DFT results

| crystal | symmetry | system | observed | theory | remark | result |
|---|---|---|---|---|---|---|
| GaAl3N4 | P-4m2 | -3.6% biaxial strain in the (110) plane | - | PBEsol+D3(BJ) | doubtful | hole effective mass mh* harmonically averaged over directions 0.954 mₑ |
| NiPdSi2 | Pmn21, orthorhombic | - | - | PBE | - | electronic DOS in a window of about ±0.2 eV centered on the Fermi energy 0.264 states/eV per atom |
| GaAl2As2Sb | P3m1, trigonal | - | - | PET-OMat-S (machine-learned potential) | - | atomic volume 25.8 Å3/atom |
| Ba2CaMoO6 | Fm-3m, cubic | - | - | SCAN | - | CBM effective mass 0.89 mₑ |
| CsSnBr2I | Amm2, orthorhombic | - | CsSnBr2I (alloy, Pm-3m): band gap 1.62 eV (diffuse reflectance) | PBE+D3 | - | theoretical min. direct gap 0.293 eV |
| paraelectric LiNbO3 | R-3c | +3% uniaxial strain along [1-100], other dimensions held | - | PBEsol | doubtful | hole effective mass mh* harmonically averaged over directions 1.810 mₑ |
| Hf4VCr2N7 | C2/m, monoclinic | - | - | MACE-MPA-0 (machine-learned potential) | - | atomic volume 10.5 Å3/atom |
| CoPt2Ni3Si6 | P4mm, tetragonal | +0.5% equibiaxial strain in (001) | - | PBEsol | - | strain perpendicular to the (001) plane -0.312 % |
| YAlO3 | R32 | - | - | WC | - | CBM effective mass 0.49 mₑ |
| LaScO3 | R-3c, rhombohedral | - | LaScO3 (Pnma): volume 13.31 Å³/atom (diffraction) | r2SCAN | - | atomic volume 13.3 Å3/atom |
| CsCl-type CuZr | - | - | - | revPBE | - | electronic DOS in a window of about ±0.2 eV centered on the Fermi energy 1.431 states/eV per atom; average band velocity magnitude at EF 2.861 10⁵ m/s; maximum atom-resolved spin moment 0.000 μB |
| Eu2Zn5Pb | Cmcm, orthorhombic | - | - | PBE+U | - | lattice parameter along the a axis 4.654 Å; b-axis lattice constant 17.00 Å; c lattice constant 9.345 Å |
| Li2VBiO6 | R3 | - | - | PET-OMAD-S+D3(BJ) (machine-learned potential) | - | C44 32.08 GPa; ν (Hill average) 0.266; polycrystalline longitudinal sound velocity 4.889 km/s; transverse elastic wave velocity in the polycrystal 2.760 km/s; Debye temperature from elastic constants 417.5 K |
| Cs2Pb2Cl3Br3 | P-4m2, tetragonal | +1% equibiaxial strain in (001) | unstrained CsPbBr1.5Cl1.5 (alloy, Pnma): band gap 2.72 eV | HSE06 | - | theoretical min. direct gap 2.763 eV |
| Al3P2As | P-3m1 | +2% biaxial strain in the (0001) plane | - | GFN1-xTB (tight binding) | - | E(ε) − E(0) 5.151 meV/atom; average in-plane stress (tensile positive) 2.474 GPa |
| Li4Fe4As3Bi | P4mm, tetragonal | spin polarization neglected | - | rVV10 | doubtful: it includes the strain energy of another functional's geometry | energy relative to the ferromagnetically initialized state 9.38 meV per Fe atom |